DFT-r2SCAN predicts that NaPbAs (space group P42/mmc) has a calculated band-gap energy of 0.00 eV.
LDA (VWN) gives the tin platinum telluride SnPtTe4 (space group P2/m) a calculated band-gap energy of 0.00 eV.
MACE-MPA-0 (machine-learned potential) predicts that CuZn4O5 (space group R3m) (remark: without LO-TO splitting) has a maximum zone-center phonon frequency (no LO-TO splitting) of 512 1/cm.
DFT (LDA) predicts that GeIn2S2Te2 (space group Imm2) has a density of states N(E) averaged over approximately E_F ± 0.2 eV of 0.296 states/eV per atom.
Experimentally, Ge3N4 (rhombohedral, R-3) has a density of 5.25 g/cm³ (pycnometry). DFT-PBEsol predicts that Ge3N4 (space group I-43d) has a cell parameter a of 6.808 Å, a volumetric mass density of 5.767 g/cc, an average nearest-neighbour interatomic distance of 1.848 Å, a min. N–1NN distance of 1.848 Å and a distance from nitrogen to the furthest atom in its first coordination sphere of 1.848 Å.
Stillinger-Weber (force field) gives the cadmium mercury sulfide CdHgS2 (space group P3m1) (+0.75% (0001) biaxial strain) an E(ε) − E(0) of 1.091 meV per atom and an average in-plane stress (tensile positive) of 0.926 GPa.
r2SCAN+D3(BJ) predicts that Ga2SSe (space group P-6m2) (remark: doubtful: it includes the strain energy of another functional's geometry) has an E_form of -0.75 eV atom⁻¹.
RPBE gives AgZn2Sn intermetallic (space group F-43m) (remark: doubtful: the k-mesh, or the interpolation on it, may be too coarse) a density of states N(E) averaged over approximately E_F ± 0.2 eV of 0.478 states/eV per atom.
Stillinger-Weber (force field) predicts that HgZn3Se2Te2 (space group Pmm2) (+1% uniaxial strain along [100]) (remark: without LO-TO splitting) has a maximum zone-center phonon frequency (no LO-TO splitting) of 306 1/cm.
DFT-PBEsol gives the aluminum indium phosphide AlIn3P4 (space group P-43m) (uniaxial [110] strain of +2%) a softest optical mode frequency at q = 0 (negative if unstable) of 64.88 1/cm.
DFT-PBE predicts that V3Mn3Sn2 (space group Pm) (-1% uniaxial strain along [010]) (remark: doubtful) has a magnetization M of 0.56 μB per atom.
DFT-r2SCAN gives Ta3W3N4 (space group P4mm) (-1% uniaxial strain along [110]) a cell parameter a of 3.017 Å, a lattice parameter c of 12.77 Å, a volumetric mass density of 16.43 g/cc, an average nearest-neighbour interatomic distance of 2.172 Å, a min. N–1NN distance of 2.150 Å and a distance from nitrogen to the furthest atom in its first coordination sphere of 2.301 Å.
When HfO2 (Fm-3m) is measured, the volume is 11.15 Å³/atom (diffraction). DFT-r2SCAN predicts that cubic HfO2 (space group Fm-3m) has a volume per atom of 10.8 Å³/atom.
CHGNet 0.3.0 (machine-learned potential) gives Ti3NbN4 (space group I4/mmm) a volume per atom of 10.0 Å³/atom.
HSE06@PBE gives HfSSe (space group C2/m) (+1.2% shear deformation between [010] and [100]) a calculated band-gap energy of 1.14 eV.
PET-MAD-S 1.6+D3(BJ) (machine-learned potential) predicts that the gold gallium fluoride AuGaF4 (space group Cmmm) has an E_form of -2.00 eV atom⁻¹.